Computed values

Task: estimate the DFT-PBEsol result for K5AuAs2 (space group P63/mmc, no. 194) ((10-10) in-plane biaxial strain of +1.6%) (remark: doubtful: the gap is so narrow that the bands may be inverted).
Answer: electron effective mass m* 0.22 m_e

Q: What does DFT (LDA) give for Zn2SnSiO6 (space group R3, no. 146) (under biaxial strain of +3% in the (11-20) plane, other dimensions fixed)?
A: The calculated E_g^dir is 1.603 eV.

Q: What does DFT-PBEsol give for MnCo3PbGa3 (space group R3, no. 146) ((0001) in-plane biaxial strain of -1%)?
A: The net magnetization is 0.63 Bohr magnetons per atom.

Task: estimate the MACE-MPA-0 (machine-learned potential) result for ZrGeO4 (space group C2/m, no. 12) (in the ZrTiO4 lattice) (remark: without LO-TO splitting).
Answer: highest Γ-point phonon frequency 779 cm⁻¹
When unstrained ZrGeO4 (I41/a) is measured, the highest zone-centre phonon is 802 cm⁻¹ (powder, Raman spectroscopy).

Q: What does DFT (LDA) give for Mo2Co (space group Fm-3m) (at 3 GPa)?
A: The cell length a is 5.611 Å, the crystal density is 9.434 g/cm³ and the mean nearest-neighbor separation is 2.429 Å.

Task: estimate the DFT-PBEsol result for AuCu5Sn6 (space group P-3m1) (+3% biaxial strain in the (10-10) plane) (remark: doubtful).
Answer: maximum distance from Cu to its first-shell neighbors 2.750 Å

Q: What does GFN1-xTB (tight binding) give for SiGe (space group P-6m2)?
A: The bulk modulus B_0 is 76 GPa.

Task: estimate the DFT-PBEsol result for TiO2 (space group P42/nmc, no. 137).
Answer: volume per atom 9.7 Å³/atom
Experiment gives TiO2 (P42/mnm) a volume of 10.40 Å³/atom (diffraction).

Task: estimate the DFT-PBEsol result for ZrTiMo4N6 (space group P-3m1, no. 164) ((0001) in-plane biaxial strain of +0.75%).
Answer: volume per atom 10.2 Å³/atom

Task: estimate the DFT (LDA) result for norsethite BaMgC2O6 (space group R-3m, no. 166) (R32 phase prior to relaxation).
Answer: E_form -2.47 eV/atom
In the lab, it shows a formation enthalpy of -2351 kJ/mol (powder, 298.15 K, temperature dependence of the solubility product).

Task: estimate the DFT-r2SCAN result for In6PAs5 (space group Pm, no. 6) (strained +3% in shear between [001] and [100]).
Answer: mean nearest-neighbor separation 2.615 Å, shortest As–neighbor distance in the first coordination shell 2.632 Å and maximum distance from As to its first-shell neighbors 2.665 Å

Task: estimate the DFT-PBEsol result for cubic RbGeI3.
Answer: VRH shear modulus G 11.87 GPa, E_Hill 30.01 GPa, C11 50.19 GPa, C12 6.79 GPa and C44 7.73 GPa

Task: estimate the DFT-PBEsol result for ZrTaTi2Si4 (space group Pmm2, no. 25).
Answer: cell length a 3.643 Å, unit-cell parameter b 7.583 Å, lattice parameter c 4.441 Å, crystal density 6.501 g/cm³ and mean nearest-neighbor separation 2.612 Å

Task: estimate the DFT-PBE result for Pd5InAs (space group P4/mmm, no. 123).
Answer: volume per atom 16.6 Å³/atom

Task: estimate the MACE-MPA-0 (machine-learned potential) result for FeSi (space group F-43m).
Answer: volume per atom 17.8 Å³/atom

Task: estimate the DFT-PBE result for ordered Zr0.5Ti0.5O2 (space group P2/c, no. 13) ((010) in-plane biaxial strain of +1%).
Answer: total energy per atom referenced to zero strain 1.481 meV/atom and half-trace of the in-plane stress tensor (compression negative) 1.819 GPa

Task: estimate the DFT (LDA) result for ZrHfSiGe (space group Pmm2, no. 25).
Answer: average DOS within approximately ±0.2 eV of the Fermi level 0.376 states/eV per atom

Q: What does r²SCAN+D3(BJ) give for CdCl2 (space group R-3m, no. 166) ((0001) in-plane biaxial strain of +1.5%)?
A: The cell length a is 3.899 Å, the lattice parameter c is 17.11 Å, the crystal density is 4.053 g/cm³, the mean nearest-neighbor separation is 2.653 Å, the shortest Cl–neighbor distance in the first coordination shell is 2.653 Å and the maximum distance from Cl to its first-shell neighbors is 2.653 Å.
Measurements on unstrained CdCl2 (CdCl2 type, R-3m) find a = 3.854 Å. Measurements on unstrained CdCl2 (R-3m) find a density of 4.05 g/cm³ (given as relative density).

Q: What does revPBE give for NbMo2 (space group P-3m1, no. 164)?
A: The volume per atom is 17.2 Å³/atom.

Q: What does DFT-PBE give for a sheet of TaSe2 (on the lattice of TaS2)?
A: The density of states at the Fermi energy is 0.729 states/eV per atom.

Task: estimate the SevenNet-0 (machine-learned potential) result for ordered Ge0.9Si0.1 (space group R3m, no. 160).
Answer: volume per atom 23.3 Å³/atom

Task: estimate the DFT (LDA) result for Hf2IrAgSn2 (space group R3m, no. 160) (-1.6% uniaxial strain parallel to [1-100]) (remark: doubtful).
Answer: electron effective mass m* 0.45 m_e

Task: estimate the DFT-PBE result for Ta2V3CN4 (space group P3m1, no. 156).
Answer: E_form -0.93 eV/atom

Task: estimate the MACE-MPA-0+D3(BJ) (machine-learned potential) result for Ga6NAs5 (space group P3m1).
Answer: E_form -0.21 eV/atom

Task: estimate the DFT-PBEsol result for HfTa4C5 (space group R-3m, no. 166).
Answer: average DOS within approximately ±0.2 eV of the Fermi level 0.273 states/eV per atom

Q: What does MACE-MPA-0+D3(BJ) (machine-learned potential) give for InGaSSe (space group P3m1, no. 156) ((0001) in-plane biaxial strain of +3.6%)?
A: The lowest Γ-point phonon frequency excluding acoustic modes (imaginary reported as negative) is 20.91 cm⁻¹.

Task: estimate the PW91 result for MoAl2 (space group I41/amd, no. 141) (under 4 GPa).
Answer: calculated VBM–CBM gap 0.00 eV
Measurements on MoAl2 (phase not stated) at ambient pressure find a band gap of 0 eV (metallic, no gap).

Q: What does DFT (LDA) give for alpha-Sn (space group Fd-3m, no. 227)?
A: The volume per atom is 33.0 Å³/atom.
As measured, Sn (Fd-3m) has a volume of 34.19 Å³/atom (diffraction).

Task: estimate the DFT-PBE result for ordered Zr0.5Ti0.5N (space group P4/mmm, no. 123) (-1.5% uniaxial strain parallel to [001]).
Answer: average DOS within approximately ±0.2 eV of the Fermi level 0.421 states/eV per atom, average band velocity magnitude at E_F 7.266 10⁵ m/s, total energy per atom referenced to zero strain 3.995 meV/atom and uniaxial stress (+ tensile, − compressive) -7.994 GPa

Q: What does PET-MAD-S 1.6 (machine-learned potential) give for TaTi3Si3Ge (space group Pm, no. 6)?
A: The volume per atom is 15.4 Å³/atom.

Task: estimate the DFT-PBEsol result for FeCo2Pt (space group Pmm2, no. 25) (+1.6% uniaxial strain parallel to [010]).
Answer: volume per atom 12.0 Å³/atom

Task: estimate the DFT-PBEsol result for ScB3N4 (space group P3m1).
Answer: lowest Γ-point phonon frequency excluding acoustic modes (imaginary reported as negative) -43.70 cm⁻¹, relative permittivity ε_r (electronic contribution, averaged over directions) 7.157 and long-wavelength refractive index n_∞ averaged over polarisation directions 2.675